Simulation summary

According to DFT-PBEsol, TiVO$_3$ (space group R3c, No. 161) has an E$_f$ of -2.68 eV per atom.
According to DFT (LDA), SnSi$_4$Ge$_4$C (space group Cm, No. 8) has an E$_f$ of 0.21 eV per atom.
According to DFT-PBEsol, NbRu$_5$NiAl$_5$ (space group I$\bar{4}$m2, No. 119) has an E$_f$ of -0.66 eV per atom.
At the PET-OMAD-S (machine-learned potential) level, Ta$_2$Nb$_4$As$_3$Bi$_3$ (space group Cm, No. 8) shows an E$_f$ of -0.16 eV per atom.
At the r2SCAN+D3(BJ)-ATM level, cysteine (space group P2$_1$2$_1$2$_1$, No. 19) shows an E$_f$ of -0.49 eV per atom. Experimentally, C3H7NO2S (P212121) has a formation enthalpy of -534.1 kJ/mol (quoted from NIST WebBook).
At the DFT-PBEsol level, PbGe$_3$S$_4$ (space group Pmmm, No. 47) shows an E$_f$ of -0.29 eV per atom.
At the RPA@PBEsol level, MnFe (space group P$\bar{3}$m1, No. 164) (remark: doubtful: it includes the strain energy of another functional's geometry) shows an E$_f$ of 0.20 eV per atom.
At the DFT (LDA) level, ScAgZn$_2$ (space group Fm$\bar{3}$m, No. 225) shows an E$_f$ of -0.36 eV per atom.
According to DFT (r2SCAN), U$_2$W (space group I4/mmm, No. 139) has an E$_f$ of 0.25 eV per atom.
According to MS2, La$_2$LuScO$_6$ (space group P$\bar{6}$m2, No. 187) has an E$_f$ of -3.37 eV per atom.
At the r2SCAN+D4 level, CaAlF$_6$ (space group Fm$\bar{3}$m, No. 225) (remark: doubtful: it includes the strain energy of another functional's geometry) shows an E$_f$ of -3.43 eV per atom.
At the MS-B86bl level, Ag$_2$PbS$_3$ (space group Cmc2$_1$, No. 36) (remark: doubtful: it includes the strain energy of another functional's geometry) shows an E$_f$ of 0.02 eV per atom.
According to DFT (r2SCAN), Y$_2$Ru$_2$Ga$_3$ (space group C2/m, No. 12) has an E$_f$ of -0.62 eV per atom.
According to DFT (r2SCAN), ScLiAlSn (space group Pmmm, No. 47) has an E$_f$ of -0.48 eV per atom.
According to HSE06+D3(BJ), ordered GeS$_{0.8}$Se$_{1.2}$ (space group P3m1, No. 156) (remark: doubtful: it includes the strain energy of another functional's geometry) has an E$_f$ of -0.25 eV per atom.
According to GAM, Ti2Nb4Ni9 (space group P-1) (remark: doubtful: it includes the strain energy of another functional's geometry) has an E$_f$ of -0.09 eV per atom.